Computed values

* RbNaTe (space group #129): HSE06+D3 calculated bandgap 3.03 eV
* La3Ge2Cl (space group #71): hybrid DFT (HSE06) calculated bandgap 0.00 eV
* Sb2SeBr (space group R-3m): hybrid DFT (HSE06) (remark: without spin-orbit coupling) calculated bandgap 0.21 eV
* Na8BeAl4Si7O24Cl2 (space group #81): DFT (r2SCAN) calculated bandgap 5.06 eV
* In2SeS2 (space group I41md): r²SCAN+rVV10 calculated bandgap 2.11 eV
* BaGa2O4 (space group #173): hybrid DFT (HSE06) calculated bandgap 4.84 eV
* CuIn2PS2 (space group I-4m2): hybrid DFT (HSE06) calculated bandgap 1.01 eV
* Mg3MnTe4 (space group Pmm2): hybrid DFT (HSE06) calculated bandgap 3.25 eV
* Sr2La2MgZr3O12 (space group #1): DFT (r2SCAN) calculated bandgap 4.19 eV
* K3Ag3As2 (space group #166): an optimally tuned hybrid with spin-orbit coupling calculated bandgap 1.77 eV
* SrIn2P2 (space group #194): r²SCANh calculated bandgap 1.17 eV
* Ba3Mo2O9 (space group #167): DD-r²SCANH with spin-orbit coupling calculated bandgap 5.17 eV
* chalcopyrite LiGaTe2 (space group #122): r²SCAN+rVV10 calculated bandgap 2.01 eV [experiment: band gap = 2.41 eV]
* Ba5Bi2O2 (space group #123): hybrid DFT (HSE06) calculated bandgap 0.72 eV
* Y6TeO12 (space group R-3): G0W0 with spin-orbit coupling calculated bandgap 5.50 eV
* AgCuAl2S4 (space group #82): hybrid DFT (HSE06) calculated bandgap 2.97 eV